## ordered Mg0.25Hg0.25Zn0.5S (P3m1), Sb-for-S substitution (next to 3 Hg and 1 Zn), site fraction 1/16
DFT-HSE06 results
remark: doubtful
calculated widest gap in the density of states around EF: 0.831 eV
M_tot per cell: 0.000 Bohr magnetons
maximum local spin moment: 0.000 Bohr magnetons

## ZnNi3O4 (R-3m), neutral missing Zn atom, cell size N_atoms = 32
DFT-r2SCAN results
remark: doubtful: the moment doesn't fit the electron count, so bands are partly filled on this k-mesh
M_tot per cell: 1.587 Bohr magnetons
maximum local spin moment: 1.614 Bohr magnetons

## Zr3Se2S4 (P-1), 2D slab, 1 ML
r²SCAN+D3(BJ) results
mean NN distance: 2.592 Å
thickness t measured between outermost atomic centres: 3.220 Å
a-axis lattice constant: 6.436 Å
lattice parameter b: 11.14 Å

## Mg2CdZnO4 (P3m1), Cl substituting for O (next to 1 Mg and 3 Zn), 25% Cl
PBE+D3 results
remark: doubtful
M_tot per cell: 0.002 Bohr magnetons
maximum local spin moment: 0.000 Bohr magnetons

## AuCuO4F2 (C2), 2D slab, 1 ML
r²SCAN+D3(BJ) results
remark: doubtful: it includes the strain energy of another functional's geometry
formation energy per atom: -0.42 eV atom⁻¹

## Y4AsPSe3 (P-6m2)
PET-MAD-S 1.6 (machine-learned potential) results
remark: doubtful: the cell and its end members may not have kept one structure
mixing energy relative to Y4As2Se3 and Y4P2Se3 in the P-6m2 structure: -8.278 meV atom⁻¹

## K2MnPI (Ima2), neutral P on the Mn site, 30-atom supercell, referenced to the pure elements
DFT-PBE results
remark: not the ground state
formation energy: -0.26 eV

## TaNbMo2Al12 (Pmmm), neutral Al vacancy (site 2 of 6), 32-atom cell, from the pure elements
DFT-PBEsol results
formation energy: 1.24 eV

## Sn2BiSb3Te8 (Pm), sheet, 1 layer
DFT (LDA) results
cleaving energy: 0.28 J m⁻²

## high quartz (silica)
DFT-PBEsol results
a-axis lattice constant: 5.086 Å
c-axis length: 5.566 Å
crystal density: 2.400 g/cm3
mean NN distance: 1.617 Å
average distance from Si to its 4 nearest neighbors: 1.617 Å
measured: a = 4.999, c = 5.459 Å (β-quartz), density 2.533 g/cm³ (high quartz (hexagonal, called α in source), high-temperature form)

## CsCNS(100) surface (Pnma), film thickness 4.0 Å
PBE0@PBE results
valence band maximum below the vacuum level: 6.96 eV

## V2MoRu(110) surface (Fm-3m), film thickness 8.5 Å
DFT-r2SCAN results
γ_surf: 3.03 J m⁻²

## LaRu2P2(101) surface (I4/mmm), film thickness 11.3 Å
DFT-r2SCAN results
work function: 4.67 eV

## ordered W0.5Mo0.5SeTe (P-6m2), P-for-Se substitution, 12.5% P-doped
rev-vdW-DF2 results
remark: doubtful: the moment doesn't fit the electron count, so bands are partly filled on this k-mesh
calculated widest gap in the density of states around EF: 0.237 eV
calculated gap between the highest occupied and lowest unoccupied levels: 0.000 eV

## CoNiCdGe (P4mm)
MACE-MPA-0 (machine-learned potential) results
compression modulus: 131 GPa

## TiTaC2(110) surface (P4/mmm), film thickness 13.3 Å
DFT (LDA) results
work function: 4.17 eV

## CsKAs2F12 (P-1)
PBE0@PBE results
calculated widest gap in the density of states around EF: 8.657 eV
calculated gap between the highest occupied and lowest unoccupied levels: 8.657 eV

## MoSi (P-6m2)
DFT-PBEsol results
near-Fermi-level density of states (DOS, window half-width ≈ 0.4 eV): 0.421 states/eV per atom

## MgZn3O4 (Pm-3m)
RPBE results
highest Gamma-point phonon wavenumber of the calculated cell: 466.6 cm-1
mixing energy relative to MgO and ZnO in the Fm-3m structure: -9.605 meV atom⁻¹

## GaAl2P3 (Imm2), (100) surface, 3.9 Å film
DFT-PBEsol results
γ_surf: 0.78 J m⁻²

## InBi (indium bismuthide) (P4/nmm), (001) surface plane, film thickness 14.7 Å
DFT-PBE results
work function: 4.29 eV

## Ta2Nb2Mo2C3(001) surface (C2/m), film thickness 14.0 Å
DFT-PBEsol results
work function: 4.53 eV

## Pd2Ga9Pb (P4/m), distant dopant pair
DFT-PBEsol results
near-Fermi-level density of states (DOS, window half-width ≈ 0.4 eV): 0.301 states/eV per atom
pairwise interaction energy ΔE_int (positive = repulsive): 0.216 eV

## Mg2Ag, thin (001)-oriented layer, ≈10 Å thick, Mg → Cd substitution at the outermost Mg sites
DFT-r2SCAN results
remark: doubtful
near-Fermi-level density of states (DOS, window half-width ≈ 0.2 eV): 0.326 states/eV per atom

## Ca2Y2CAs2(11-20) surface (P-6m2), film thickness 10.4 Å
DFT (LDA) results
remark: doubtful: it includes the strain energy of another functional's geometry
γ_surf: 0.94 J m⁻²

## MnVO3 (R3c)
DFT-r2SCAN results
maximum local spin moment: 4.154 Bohr magnetons

## Ti3HfCN3 (R3m)
DFT-PBE results
a-axis lattice constant: 3.084 Å
c-axis length: 30.05 Å

## WSiC2 (P3m1), Cr-for-W substitution (site 1 of 2), site fraction 1/8
vdW-DF-cx results
near-Fermi-level density of states (DOS, window half-width ≈ 0.4 eV): 0.347 states/eV per atom
DOS spin polarization near EF: 2.99 %
M_tot per cell: 1.115 Bohr magnetons
maximum local spin moment: 0.882 Bohr magnetons

## ordered AlTe0.25Se0.375S0.375 (P3m1)
PBE+D3(BJ) results
formation energy per atom: -0.62 eV atom⁻¹

## VSnS4 (P2/m), 2D slab, 2-layer slab
PBE+D3(BJ) results
mean NN distance: 2.397 Å
thickness t measured between outermost atomic centres: 8.430 Å
mean spacing of neighbouring layers: 5.513 Å

## CeTe3 (Cmcm)
PBE+D3(BJ) results
a-axis lattice constant: 4.362 Å
lattice parameter b: 25.03 Å
c-axis length: 4.371 Å
crystal density: 7.279 g/cm3
mean NN distance: 3.152 Å
mean spacing of neighbouring layers: 12.51 Å
measured: b = 26.02 Å (single crystal, X-ray diffraction, on the paper's own axes)

## In3As2Sb (I-4m2)
PET-OMat-S (machine-learned potential) results
volume: 31.9 Å³ per atom